DFT results

With PBEsol, we obtain for the calcium manganese oxide Ca2Mn3O8 (C2/m, #12) (remark: not the ground state) a maximum local spin moment of 2.423 μB. Experimentally, it has an ordered moment of 2.5 μB (for Mn, give or take 0.2, the larger of two Mn sites' moments, at 4 K, by neutron diffraction, on a powder).
With PBEsol, we obtain for the Al-Cu compound AlCu (P4/mmm, #123) a cell volume per atom of 13 Å^3/atom. Experiment gives AlCu (C2/m) a volume of 14.03 Å³/atom (diffraction).
With HSE06@PBE, we obtain for the (11-20) surface plane of sodium indium fluoride NaInF4 (R-3m, #166) (7.8 Å film) a valence band maximum below the vacuum level of 9.9 eV.
Calculations on the (110) surface of SbVSe4 (Imma) (5.2 Å film) with PBEsol yield an electron work function of 4.8 eV.
With PBE, we obtain for the cadmium manganese telluride CdMn3Te4 (P-3m1, #164) (remark: not the ground state) an incompressibility of 49 GPa.
With PBE, we obtain for the (001) surface plane of tantalum niobium carbide Ta2NbC3 (Immm, #71) (14.3 Å film) an electron work function of 4.1 eV.
With HSE06@PBE, we obtain for the (010) surface plane of lithium lanthanum tantalum oxide LiLa2TaO6 (P21/c, #14) (11.5 Å film) a computed energy band gap of 5.2 eV.
Calculations on ordered Zr0.5Ti0.5GeO4 (Immm, #71) with r2SCAN yield a Hill shear modulus of 121.3 GPa and a Hill-averaged Young's modulus of 309.9 GPa.
Calculations on the (11-20) surface plane of calcium aluminum arsenide CaAlAs (P3m1, #156) (4.0 Å film) with PBEsol yield an electron affinity (EA) of 3.2 eV.
With PBE, we obtain for FeIn2S4 (Fd-3m) a density of states N(E) averaged over approximately EF ± 0.4 eV of 0.370 states/eV per atom, an electron spin polarization in an energy window around EF of -97.47 % and a maximum local spin moment of 3.168 μB.
With PET-OMAD-S (machine-learned potential), we obtain for ordered In0.5Ga0.5Bi (P3m1, #156) (remark: without LO-TO splitting) a highest Γ-point phonon frequency of 165 cm^-1.
With PBE, we obtain for the (100) surface plane of Rh-Co-Al compound Rh3Co2Al5 (C2/m, #12) (18.0 Å film) a surface energy σ of 2.2 J/m^2.